DFT results

compound, symmetry, case, method, V/N [Å³/atom], experiment
ordered Cd0.4Zn0.6O, #160, -, DFT (PBEsol), 13, -
GaIn2NSb2, #156, -1.5% (11-20) biaxial strain, PET-OMat-S (machine-learned potential), 27, -
AsSc4Se3, #65, +3% (001) biaxial strain, HSE06 hybrid DFT, 21, -
HfTaB4 (hafnium tantalum boride), #47, -, SevenNet-l3i5 (machine-learned potential), 10, -
Sc-Ir-Co compound ScIrCo4, #216, -, r2SCAN meta-GGA, 13, -
Pd2B (palladium boride), #58, -, PET-MAD-S 1.6 (machine-learned potential), 13, volume = 12.47 Å³/atom (diffraction)
SnTaF6, Fm-3m, -, r2SCAN+rVV10, 21, -
NbWMoC3 (niobium tungsten molybdenum carbide), #38, -, r2SCAN meta-GGA, 11, -
Al2BaSe6Si, #1, -1.2% (010) biaxial strain, DFT (PBEsol), 25, -
Ba2ZrFeO6 (barium zirconium iron oxide), #225, -, HSE06 hybrid DFT, 13, -
CaGeRu2Si, #107, -, HISS, 17, -
SrMgPtGe2 (strontium magnesium platinum germanide), #119, -, r2SCAN+D3(BJ)-ATM, 20, -
Al4BaS4Se4Sr, #21, at a pressure of 6 GPa, r2SCAN meta-GGA, 23, -
Na2MnSnBr6 (sodium manganese tin bromide), #146, -, HISS, 30, -
rock-salt indium monoarsenide, #225, -, DFT (PBEsol), 23, InAs (F-43m): volume = 27.79 Å³/atom (diffraction)
Ta2V3Ge (tantalum vanadium germanide), #166, -, r2SCAN+SOC, 15, -
As5In7PSb, #160, -, PET-OMat-S (machine-learned potential), 30, -
SrMgPdGe2 (strontium magnesium palladium germanide), #119, -, HSE06 hybrid DFT, 21, -
AgC2Cu2LiY4, #139, -, DFT (PBEsol), 18, -
YLuV2O8, I-4, -, r2SCAN meta-GGA, 12, -
ILaO4Sc2, #123, -, r2SCAN-L, 17, -
Ir-Cu-Al compound IrCuAl2, #67, -, r2SCAN meta-GGA, 13, -
RuAg, Pm-3m, -, r2SCAN+SOC, 15, -
stannite CdCu2SiTe4, #121, -, r2SCAN meta-GGA, 28, -